How well do first-principles methods describe ZrNCl (R-3m)?

Direct gap
- expt.: 3.4 eV (smallest direct gap, at an unstated temperature, by optical absorption)
- calculated, LDA (VWN): 2.07 eV
- calculated, G0W0 from r2SCAN: 3.28 eV
- calculated, r2SCAN+D3(BJ): 2.46 eV
- calculated, SCAN: 2.46 eV
- calculated, HSE06+D3: 3.19 eV
- calculated, PBE: 2.11 eV
- calculated, PBEsol: 2.09 eV
- calculated, vdW-DF-cx: 2.10 eV
- calculated, LDA: 2.07 eV
- calculated, optB88-vdW: 2.14 eV
- calculated, HSE06: 3.18 eV
- calculated, PBE+D3(BJ): 2.14 eV
- calculated, r2SCAN: 2.46 eV
- calculated, vdW-DF-C09: 2.08 eV

Electronic dielectric constant
- expt.: 5 (in the basal plane, optical reflectivity)
- calculated, r2SCAN+D4 with independent particles and r2SCAN+D4's gap: 5.68
- calculated, an independent-particle absorption spectrum (r2SCAN+D4, shifted to HSE06's gap), by independent particles: 5.25
- calculated, r2SCAN+rVV10 shifted to the HSE06 gap: 5.33
- calculated, PBE+D3(BJ): 5.605
- calculated, r2SCAN+rVV10 with independent particles and HSE06's gap: 5.33
- calculated, LDA: 5.741
- calculated, r2SCAN: 5.17

Lattice constant c
- expt.: 27.672 Å (single crystal, single-crystal X-ray diffraction)
- expt.: 27.672 Å (diffraction)
- calculated, PBE+D3(BJ): 27.53 Å
- calculated, r2SCAN+D3(BJ): 27.56 Å